C13H10N4Te5 in C2, monoclinic by HSE06+D3 → a 19.43 Å, b-axis length 6.759 Å, lattice parameter c 7.943 Å, theoretical density 2.931 g/cm^3, average nearest-neighbor distance 1.294 Å, interaxial angle β in the conventional cell 110.9 deg
AuPd2InSn4 in P-3m1 by GGA-PBEsol → mean atomic volume 22.3 Å3/atom
Cu3 P2 in P42/nmc, tetragonal by GGA-PBEsol → theoretical density 5.717 g/cm^3, average nearest-neighbor distance 2.269 Å, a 7.471 Å, lattice parameter c 10.51 Å, average distance from the Cu site to the atoms in its nearest-neighbour shell 2.297 Å
Sc4 Se3 Ti1 in Cmmm, orthorhombic by r²SCAN (remark: not the ground state) → net magnetic moment μ 0.44 Bohr magnetons per atom
GaAlPAs in P3m1, +3% biaxial strain in the (0001) plane by PBEsol+D3(BJ) → mean atomic volume 22.1 Å3/atom
HP1-SiS2, -1.2% uniaxial strain along [001] by HSE06+D3 → m_e* 0.64 mₑ
C2 In1 Sc4 Sn1 in P-6m2, hexagonal by HSE → incompressibility 97 GPa
Cs1 La1 Se2 in R-3m, rhombohedral by r²SCAN → directional harmonic mean hole mass ⟨1/m_h*⟩⁻¹ 0.694 mₑ, G_H 18.92 GPa, isotropic Young's modulus in the Voigt–Reuss–Hill (VRH) scheme 47.79 GPa, stiffness matrix element C11 62.13 GPa, stiffness matrix element C12 19.25 GPa
C1 Ge6 Pb1 Si6 in R3m, rhombohedral by r²SCAN → ΔH_f 0.32 eV/atom
ZnLa2C2 in I4/mmm by OFR2 → density of states within about 0.2 eV of the Fermi energy 0.311 states/eV per atom
Ti4CoPt in P4/mmm by MS0 → net magnetic moment μ 0.13 Bohr magnetons per atom
O3 Sn1 Sr1 in Imma, orthorhombic, +1% biaxial strain in the (100) plane by rigid-ion Morse (force field) → mean atomic volume 13.6 Å3/atom; vs lab value: unstrained O3 Sn1 Sr1 (Pnma): volume 13.07 Å³/atom (diffraction)
Ca1 Fe1 Ni1 Si2 in C2, monoclinic by DFT-LDA (remark: doubtful: it includes the strain energy of another functional's geometry) → relative energy vs. I-4m2 ordering 1.411 meV atom⁻¹
Au3 Fe2 Ir4 in C2/m, monoclinic by r²SCAN (remark: doubtful: it includes the strain energy of another functional's geometry) → ΔH_f 0.22 eV/atom
HfMnRhCo in F-43m by WC → mean atomic volume 14.3 Å3/atom
Al6Se5S in P3m1, -3% biaxial strain in the (0001) plane by PBEsol+D3 → directional harmonic mean hole mass ⟨1/m_h*⟩⁻¹ 0.704 mₑ